crystal & symmetry & case & theory & remark & result & measured \\
\hline
orthorhombic HfZrNbN3 & Imm2 & (100)-plane biaxial strain: +0.75% & revPBE & - & electronic DOS in a window of about ±0.2 eV centered on the Fermi energy 0.344 states/eV per atom; strain energy per atom 2.154 meV atom⁻¹; mean in-plane stress σ_∥ (positive = tensile) 3.584 GPa & - \\
monoclinic Rh2NiCu & Cm & uniaxially strained by +1.5% along [100], zero transverse strain & LDA & - & electronic DOS in a window of about ±0.2 eV centered on the Fermi energy 1.501 states/eV per atom; average v_F 2.051 10⁵ m/s; strain energy per atom 3.085 meV atom⁻¹; uniaxial tensile stress (negative in compression) 5.427 GPa & - \\
orthorhombic gold dioxide & Cmcm & (001)-plane biaxial strain: +3% & LDA & - & electronic DOS in a window of about ±0.2 eV centered on the Fermi energy 0.746 states/eV per atom & - \\
Ti2Ga2SnGe & P4mm & +0.5% uniaxial strain along [110] & LDA & - & electronic DOS in a window of about ±0.2 eV centered on the Fermi energy 0.664 states/eV per atom & - \\
trigonal Ta3Co2NiSi3 & P3m1 & - & PBEsol & - & electronic DOS in a window of about ±0.2 eV centered on the Fermi energy 0.410 states/eV per atom & - \\
cubic Laves phase lanthanum dialuminide & Fd-3m & P = 6 GPa & PBEsol+D3(BJ)+SOC & - & electronic DOS in a window of about ±0.2 eV centered on the Fermi energy 0.591 states/eV per atom & - \\
orthorhombic BiSbSeTe2 & Imm2 & - & PBEsol+D3 & - & electronic DOS in a window of about ±0.2 eV centered on the Fermi energy 0.648 states/eV per atom & - \\
hexagonal RbFeCl3 & P63/mmc & (0001) biaxial strain, ε_∥ = +2%, ε_⊥ = 0 & PBEsol & - & electronic DOS in a window of about ±0.2 eV centered on the Fermi energy 0.988 states/eV per atom; electron spin polarization in an energy window around E_F -100 %; maximum spin magnetic moment on a single atom 3.467 μ_B; strain energy per atom 2.005 meV atom⁻¹; mean in-plane stress σ_∥ (positive = tensile) 0.788 GPa & unstrained RbFeCl3 (P63/mmc): ordered moment = 2 μB (for Fe, 1.6 K, neutron powder diffraction) \\
hexagonal Mn6AlBSb & P-6 & - & PBEsol & - & electronic DOS in a window of about ±0.2 eV centered on the Fermi energy 0.983 states/eV per atom; electron spin polarization in an energy window around E_F 31.65 %; maximum spin magnetic moment on a single atom 2.458 μ_B & - \\
cubic WRu2 & Fd-3m & - & RPBE & - & electronic DOS in a window of about ±0.2 eV centered on the Fermi energy 1.319 states/eV per atom & - \\
rhombohedral Bi3Se4 & R-3m & +0.8% [11-20] uniaxial strain & revPBE+D3(BJ) & - & electronic DOS in a window of about ±0.2 eV centered on the Fermi energy 0.399 states/eV per atom & - \\
Ni4SiGe3 & Pm & -0.8% biaxial strain in the (100) plane & r2SCAN & - & electronic DOS in a window of about ±0.2 eV centered on the Fermi energy 0.272 states/eV per atom & - \\
tetragonal Fe2Co3Cu3 & P4mm & (001)-plane biaxial strain: +3.6% & r2SCAN & - & electronic DOS in a window of about ±0.2 eV centered on the Fermi energy 0.688 states/eV per atom; electron spin polarization in an energy window around E_F -57.77 %; maximum spin magnetic moment on a single atom 3.021 μ_B & - \\
cubic CoNiSi & F-43m & - & PBE & - & electronic DOS in a window of about ±0.2 eV centered on the Fermi energy 1.513 states/eV per atom; average v_F 1.984 10⁵ m/s; electron spin polarization in an energy window around E_F -63.08 %; maximum spin magnetic moment on a single atom 1.183 μ_B & - \\
rhombohedral Li2MgMnPd4 & R-3m & (0001)-plane biaxial strain: -3.6% & SCAN & - & electronic DOS in a window of about ±0.2 eV centered on the Fermi energy 0.211 states/eV per atom; electron spin polarization in an energy window around E_F 0.57 %; maximum spin magnetic moment on a single atom 4.081 μ_B; strain energy per atom 26.56 meV atom⁻¹; mean in-plane stress σ_∥ (positive = tensile) -8.549 GPa & - \\
SrAgNiAs2 & I-4m2 & +2% biaxial strain in the (001) plane, other dimensions held & PBE & - & electronic DOS in a window of about ±0.2 eV centered on the Fermi energy 0.387 states/eV per atom & - \\
L12 Fe3Ga & - & (001)-plane biaxial strain: +1.5% & PBE & - & electronic DOS in a window of about ±0.2 eV centered on the Fermi energy 0.483 states/eV per atom; average v_F 2.777 10⁵ m/s; electron spin polarization in an energy window around E_F -19.23 %; maximum spin magnetic moment on a single atom 2.389 μ_B & unstrained Fe3Ga (Fm-3m): ordered moment = 2.5 μB (for Fe) \\
orthorhombic MgAg2 & Cmcm & - & WC & doubtful: it relaxed to a cell whose proportions differ from the given one's by over 8% & electronic DOS in a window of about ±0.2 eV centered on the Fermi energy 0.290 states/eV per atom & - \\
tetragonal Sc2PBr & P4/mmm & P = 4 GPa & PBE & - & electronic DOS in a window of about ±0.2 eV centered on the Fermi energy 1.167 states/eV per atom; average v_F 2.703 10⁵ m/s & - \\
trigonal Ti4Al2CN & P-3m1 & (0001)-plane biaxial strain: +2.25% & SCAN & - & electronic DOS in a window of about ±0.2 eV centered on the Fermi energy 0.402 states/eV per atom & - \\
tetragonal IrCu2 & I4/mmm & (110) biaxial strain, ε_∥ = -1.5%, ε_⊥ = 0 & PBEsol & - & electronic DOS in a window of about ±0.2 eV centered on the Fermi energy 0.876 states/eV per atom; average v_F 3.803 10⁵ m/s; strain energy per atom 10.81 meV atom⁻¹ & - \\
CuGaO2 & R3m & +2.25% uniaxial strain along [11-20], other dimensions held & PBEsol & - & electronic DOS in a window of about ±0.2 eV centered on the Fermi energy 0.353 states/eV per atom; strain energy per atom 3.464 meV atom⁻¹; uniaxial tensile stress (negative in compression) 4.184 GPa & - \\
AgCuIn2 & Pmm2 & at 16 GPa & WC & - & electronic DOS in a window of about ±0.2 eV centered on the Fermi energy 0.243 states/eV per atom; average v_F 9.693 10⁵ m/s & - \\
hexagonal Na2ZnTaO4 & P-6m2 & - & PBE & - & electronic DOS in a window of about ±0.2 eV centered on the Fermi energy 0.133 states/eV per atom & - \\
tetragonal InGaS2 & P4/mmm & - & r2SCAN+D3(BJ) & - & electronic DOS in a window of about ±0.2 eV centered on the Fermi energy 0.334 states/eV per atom & - \\
orthorhombic AuCuSn2 & Imm2 & (100)-plane biaxial strain: +3% & LDA & - & electronic DOS in a window of about ±0.2 eV centered on the Fermi energy 0.365 states/eV per atom & - \\
PbSiGe2 & Pmm2 & on the lattice of SnSiGe2 & PBE & doubtful & electronic DOS in a window of about ±0.2 eV centered on the Fermi energy 0.078 states/eV per atom & - \\
orthorhombic Y2AlSi2 & Immm & (001) biaxial strain, ε_∥ = +1.5%, ε_⊥ = 0 & PBEsol & - & electronic DOS in a window of about ±0.2 eV centered on the Fermi energy 0.486 states/eV per atom; strain energy per atom 5.728 meV atom⁻¹; mean in-plane stress σ_∥ (positive = tensile) 3.045 GPa & - \\
S & Pmma & - & PBE & - & electronic DOS in a window of about ±0.2 eV centered on the Fermi energy 0.478 states/eV per atom & - \\
rhombohedral bismuth ferrite & R3c & without spin polarization & r2SCAN & - & electronic DOS in a window of about ±0.2 eV centered on the Fermi energy 0.832 states/eV per atom & - \\
monoclinic Sn2PbSi5 & Pm & - & LDA & - & electronic DOS in a window of about ±0.2 eV centered on the Fermi energy 0.040 states/eV per atom & - \\
AlB2-type hafnium diboride & P6/mmm & uniaxially strained by +3% along [0001], zero transverse strain & r2SCAN & - & electronic DOS in a window of about ±0.2 eV centered on the Fermi energy 0.092 states/eV per atom; strain energy per atom 11.43 meV atom⁻¹; uniaxial tensile stress (negative in compression) 12.93 GPa & - \\